Within DFT (PBEsol), Al3Ga2P2Sb3 (R3m) is found to have an elastic tensor component C13 of 32.49 GPa, an elastic tensor component C33 of 128.1 GPa, an elastic tensor component C44 of 30.04 GPa, a Poisson's ratio (Hill) of 0.264, a Vickers hardness predicted by an empirical model of 5.329 GPa and a longitudinal wave speed c_L in a polycrystal of 5.081 km s⁻¹. silicon diselenide (SiSe2) (I-42d) was studied in RPA@r2SCAN, where its formation energy from the elements equals -0.51 eV/atom. When SiSe2 (Ibam) is measured, the formation enthalpy is -180 kJ/mol (298 K, thermochemical tables). Within MS-PBEl, HfV2Al4 (I4/mmm) is found to have a cell volume per atom of 15.7 Å^3/atom. AuI3Rb4 (Cmmm) was studied in DFT (r2SCAN), where its lowest zone-center optical phonon frequency (negative if imaginary) equals 22.68 cm-1, its mean clamped-ion dielectric constant equals 2.835 and its isotropically averaged refractive index n(λ → ∞) equals 1.684. Cu3La6Ni (Amm2) (+0.5% axial strain in the [010] direction) was studied in hybrid DFT (HSE06), where its cell volume per atom equals 27.4 Å^3/atom. Within vdW-DF2, AgCaH6Rh (F-43m) is found to have a cell volume per atom of 10.5 Å^3/atom. Within DFT (PBEsol), ClHK2O (P21/m) (+1% axial strain in the [001] direction) is found to have an E_strain of 0.201 meV per atom and a uniaxial tensile stress (negative in compression) of 0.311 GPa. YAuS2 (C2/m) (on the lattice of YAuSe2) was studied in hybrid DFT (HSE06), where its computed band gap equals 2.90 eV. Hf3PbO8 (Immm) was studied in DFT (PBEsol), where its cell volume per atom equals 12.9 Å^3/atom. Within DFT (PBEsol), AlLi2Zn3 (R-3m) is found to have an elastic tensor component C33 of 140.1 GPa, an elastic tensor component C44 of 41.00 GPa, a Drude plasma energy ħω_p averaged over directions of 5.780 eV, an in-plane Drude plasma frequency of 5.757 eV, a c-axis unscreened plasma energy of 5.827 eV and an orientation-averaged ρλ product of 13.55 10⁻¹⁶ Ω m². Within DFT (PBEsol), Hf2Pt2TlSb (I-42d) is found to have a Θ_D (elastic) of 253.0 K. ReS3SeV (P3m1) was studied in HSE06+D3(BJ) (remark: doubtful: a missing or small moment may come from starting with too little spin, or none), where its formation energy from the elements equals -0.72 eV/atom. Au3NbTa (Cmcm) was studied in HISS, where its density of states within about 0.4 eV of the Fermi energy equals 0.479 states/eV per atom and its mixing energy relative to Nb2Au3 and Ta2Au3 in the I4/mmm structure equals -7.502 meV per atom. CdLi2SeSnTe3 (Cm) was studied in DFT (r2SCAN), where its lowest zone-center optical phonon frequency (negative if imaginary) equals 43.04 cm-1. BiF6Tl (R-3) was studied in DFT (r2SCAN) (remark: doubtful: it relaxed to a cell whose proportions differ from the given one's by over 8%; without LO-TO splitting), where its ω_max(Γ) equals 510 cm-1. As3Ga3InN (Pmm2) was studied in DFT (PBEsol) (remark: without LO-TO splitting), where its ω_max(Γ) equals 403 cm-1. AsCdGaS (R3m) was studied in GW (G₀W₀@HSE06), where its computed band gap equals 1.76 eV. BaSi4Sr (F-43m) was studied in WC, where its computed E_g (direct) equals 0.783 eV. Within MACE-MPA-0 (machine-learned potential), Sc2InSe (R3m) is found to have a cell volume per atom of 22.9 Å^3/atom. Within AM05, Bi2S3Sn2Te2 (Cm) is found to have a cell volume per atom of 30.0 Å^3/atom. Ca3Ga4O10Pb (P1) was studied in DFT (r2SCAN), where its harmonic mean of the directional hole effective masses equals 1.385 m₀, its Hill shear modulus equals 60.96 GPa, its E_VRH equals 159.6 GPa, its maximum zone-centre phonon frequency ω_max of the modelled cell equals 729.1 cm-1, its Poisson's ratio (Hill) equals 0.309 and its longitudinal wave speed c_L in a polycrystal equals 6.236 km s⁻¹. Within PET-OMAD-S+D3(BJ) (machine-learned potential), hexagonal chromium disilicide (-2.4% axial strain in the [0001] direction) is found to have a cell volume per atom of 11.1 Å^3/atom. As measured, unstrained CrSi2 (P6422) has a volume of 12.02 Å³/atom (diffraction). AgSe2Y (P-421m) was studied in DFT (PBEsol), where its effective mass of electrons equals 0.32 m₀. Within B1WC, MgO2Zn (Pmmn) ((100) biaxial strain, ε = +0.75%) is found to have a computed band gap of 3.85 eV. When Mg0.5Zn0.5O (alloy) is measured, the band gap is 4.5 eV (film).